First-principles data

## zinc-blende gallium antimonide (F4̄3m, no. 216), -1% biaxial strain in the (001) plane
PBE results
remark: without LO-TO splitting
highest-frequency Γ mode without LO–TO splitting: 218 1/cm
lab value: unstrained GaSb (zinc blende, F-43m): highest zone-centre phonon 225.6 cm⁻¹ (Raman scattering)

## IrCu (P-6m2)
RPBE results
remark: without LO-TO splitting
highest-frequency Γ mode without LO–TO splitting: 229 1/cm

## Mo₂IrCu (Pmm2, no. 25)
PBEsol results
remark: without LO-TO splitting
highest-frequency Γ mode without LO–TO splitting: 254 1/cm

## CsZnPS₄ (I4̄, no. 82)
PBEsol results
remark: without LO-TO splitting
highest-frequency Γ mode without LO–TO splitting: 500 1/cm

## CaF2-type cobalt disilicide, +1% uniaxial strain along [110]
r²SCAN results
remark: without LO-TO splitting
highest-frequency Γ mode without LO–TO splitting: 348 1/cm

## TiMo₃ (P4/mmm, no. 123)
PET-OMat-S (machine-learned potential) results
remark: without LO-TO splitting
highest-frequency Γ mode without LO–TO splitting: 288 1/cm

## rutile magnesium fluoride, at 6 GPa
PBEsol results
remark: without LO-TO splitting
highest-frequency Γ mode without LO–TO splitting: 542 1/cm
lab value: MgF2 (rutile, P42/mnm) at ambient pressure: highest zone-centre phonon 511.2 cm⁻¹ (single crystal, 300 K, Raman spectroscopy)

## Pd₂AuAgSn (P3m1, no. 156)
PET-MAD-S 1.6 (machine-learned potential) results
remark: without LO-TO splitting
highest-frequency Γ mode without LO–TO splitting: 193 1/cm

## Ir₃Rh (P6̄m2, no. 187)
PBEsol results
remark: without LO-TO splitting
highest-frequency Γ mode without LO–TO splitting: 224 1/cm

## ScAlN₂ (P4̄m2, no. 115), +1.5% biaxial strain in the (100) plane
PBEsol results
remark: without LO-TO splitting
highest-frequency Γ mode without LO–TO splitting: 643 1/cm

## KLiTe (P4/nmm, no. 129), +2% uniaxial strain along [001]
PBEsol results
remark: without LO-TO splitting
highest-frequency Γ mode without LO–TO splitting: 337 1/cm

## TaRuN (P4/nmm, no. 129)
PBEsol results
remark: without LO-TO splitting
highest-frequency Γ mode without LO–TO splitting: 580 1/cm